As measured, (In0.25Ga0.75)2O3 (alloy) has a band gap of 4.55 eV (PLD film).
Task: estimate the GLLB-SC result for InGa3O6 [R3] (+0.75% uniaxial strain along [0001]).
Answer: calculated energy gap 4.2 eV

Q: What does DFT (PBE) give for SbO [Pm-3m] (remark: doubtful)?
A: The DOS within ~0.2 eV of EF is 0.244 states/eV per atom.

Q: What does DFT (PBEsol) give for high cristobalite (silicon dioxide) (+3.6% uniaxial strain along [001]) (remark: doubtful)?
A: The mh* (harmonic average over directions) is 1.365 m_0.

Q: What does vdW-DF give for BaPbZr2O6 [Pmm2]?
A: The calculated energy gap is 3.3 eV.

Q: What does PET-OMAD-S (machine-learned potential) give for CdHgZnSe3 [Cm]?
A: The G_VRH is 18.33 GPa, the isotropic Young's modulus in the Voigt–Reuss–Hill (VRH) scheme is 49.46 GPa, the isotropic Poisson ratio (VRH) is 0.349, the longitudinal sound velocity vl (polycrystalline) is 3.490 km s⁻¹, the polycrystalline shear wave velocity is 1.681 km s⁻¹ and the θD^el is 189.3 K.

Task: estimate the r2SCAN+rVV10 result for ordered W0.25Mo0.75Te2 [Imm2] (remark: doubtful: it includes the strain energy of another functional's geometry).
Answer: formation energy from the elements -0.2 eV atom⁻¹

Q: What does SevenNet-l3i5 (machine-learned potential) give for CaBi2SnO6 [R-3]?
A: The formation energy from the elements is -1.7 eV atom⁻¹.

Q: What does r2SCAN meta-GGA give for Na2TiCl6 (sodium hexachlorotitanate) [Fm-3m] (remark: doubtful: it includes the strain energy of another functional's geometry)?
A: The formation energy from the elements is -1.9 eV atom⁻¹.

Q: What does r2SCAN meta-GGA give for In2GaAlO6 [Cm] (-2.4% biaxial strain in the (100) plane)?
A: The elastic strain energy is 9.292 meV/atom and the mean in-plane stress σ∥ (positive = tensile) is -5.353 GPa.

Task: estimate the r2SCAN meta-GGA result for In6SbAs5 [P3m1] (-3% uniaxial strain along [0001]).
Answer: elastic strain energy 7.614 meV/atom and uniaxial stress (tension positive) -2.706 GPa

Task: estimate the GFN1-xTB (tight binding) result for ordered Ge0.1Si0.9 [R3m] (+3% biaxial strain in the (0001) plane, other dimensions held).
Answer: calculated energy gap 0.5 eV

Q: What does PET-OMat-S (machine-learned potential) give for YGaN2 [R-3m] (remark: doubtful: the cell is unstable against strain in DFT)?
A: The C11 is 286.2 GPa, the C12 is 134.1 GPa, the C13 is 87.23 GPa, the C33 is 316.9 GPa and the C44 is 51.28 GPa.

Task: estimate the PBEsol+D3(BJ) result for SiPCl [P1] (-1.6% uniaxial strain along [001]).
Answer: mh* (harmonic average over directions) 0.366 m_0

Task: estimate the r2SCAN meta-GGA result for smithsonite (zinc carbonate) [R-3c] (+1.6% biaxial strain in the (0001) plane) (remark: doubtful: two programs disagree under PBEsol).
Answer: mh* (harmonic average over directions) 1.692 m_0

Q: What does MACE-MPA-0 (machine-learned potential) give for AuAg9InGe [Pm]?
A: The formation energy from the elements is 0.0 eV atom⁻¹.

Q: What does DFT (PBE) give for CoAl2 [P-3m1]?
A: The net magnetic moment μ is 0.1 μB/atom.

Q: What does DFT (PBEsol) give for a sheet of GeSe2 (+3.2% biaxial strain in its plane)?
A: The elastic strain energy is 20.68 meV/atom and the mean in-plane stress (σxx + σyy)/2 (negative in compression) is 2.665 N/m.

Task: estimate the r2SCAN meta-GGA result for CsKMgTe2 [P-4m2].
Answer: compression modulus 21 GPa

Q: What does revTPSS give for TaBGe2 [R3m] (on the lattice of VBGe2)?
A: The DOS within ~0.2 eV of EF is 0.478 states/eV per atom and the average Fermi velocity is 5.752 10⁵ m/s.

Experiment gives FeGe (cubic B20, P213) a saturation moment per atom of 0.5 μB.
Q: What does revTPSS give for hexagonal FeGe [P6/mmm] (spins ferromagnetic)?
A: The net magnetic moment μ is 0.7 μB/atom.

Q: What does PET-OMAD-S (machine-learned potential) give for SnWO5 [Pmn2_1] (at 6 GPa)?
A: The cell volume per atom is 14 Å3/atom.

Task: estimate the DFT (PBEsol) result for InGa2AlSb4 [Pmm2] (-2.4% biaxial strain in the (001) plane).
Answer: cell volume per atom 29 Å3/atom

Q: What does DFT (PBE) give for Al2PAs [R3m]?
A: The calculated energy gap is 1.4 eV.

Q: What does DFT (PBEsol) give for ZrTi3Si4 [Pm] (+2% biaxial strain in the (100) plane)?
A: The DOS within ~0.4 eV of EF is 0.408 states/eV per atom, the elastic strain energy is 11.23 meV/atom and the mean in-plane stress σ∥ (positive = tensile) is 5.923 GPa.